Calculated properties

| Crystal | Space group | Case | Theory | Remark | Static dielectric constant | measured |
|---|---|---|---|---|---|---|
| potassium bromide (KBr) | F-43m | - | BLYP | - | 3.6 | KBr (phase not stated): static permittivity = 4.9 (single crystal, 298 K, 1 kHz to 10 GHz) |
| hexagonal lanthanum sesquioxide | - | - | r2SCAN | - | 26.1 | static permittivity = 30 (approximate value) |
| SnO2 | P63mc | +1.5% biaxial strain in the (0001) plane | PBE+D3(BJ) | doubtful | 9.8 | unstrained SnO2 (P42/mnm): static permittivity = 9 (ceramic) |
| 2H-LiNbS2 | P63/mmc | at 4 GPa | PBE | - | 14.7 | - |
| sulvanite-type copper tantalum selenide | - | +2.4% [111] uniaxial strain, lateral dimensions fixed | r2SCAN+D3(BJ) | - | 6.9 | - |
| KSrCO$_3$F | P-6m2 | (11-20) biaxial strain, ε = +2% | PBE | - | 11.8 | - |
| MgZnTe$_2$ | P-4m2 | (001) biaxial strain, ε = +2% | PBEsol | - | 9.8 | - |
| burnt lime (CaO) | - | (001)-plane biaxial strain: +3%, cell clamped out of plane | PBEsol+D4 | - | 19.7 | unstrained CaO (Fm-3m): static permittivity = 11.1 (infrared dielectric response) |
| AlLuO$_3$ | P3m1 | - | PBEsol | - | 12.0 | AlLuO3 (hexagonal): static permittivity = 10 (film, accumulation capacitance) |
| Mg3ZnO4 | P4/mmm | - | r2SCAN | - | 12.3 | - |
| MgCd$_2$ZnSe$_4$ | Amm2 | - | PBEsol | doubtful | 10.0 | - |
| zinc gallium sulfide (ZnGa$_2$S$_4$) | I-4 | using the ZnGa$_2$Se$_4$ cell parameters | PBEsol | - | 10.0 | - |
| yttrium(III) fluoride (YF$_3$) | R-3c | - | PBEsol | - | 6.3 | YF3 (Pnma): static permittivity = 9.723 (along b, 295 K, polarized infrared reflectance) |
| MgZnSe$_2$ | P3m1 | - | LDA | - | 8.6 | - |
| zinc monoselenide (ZnSe) | - | (001)-plane biaxial strain: +2%, cell clamped out of plane | PBEsol | doubtful | 11.0 | unstrained ZnSe (F-43m): static permittivity = 9.1 (clamped) |
| PbSb2O6-type SrSb2O6 | P-31m | - | PBEsol | - | 9.2 | - |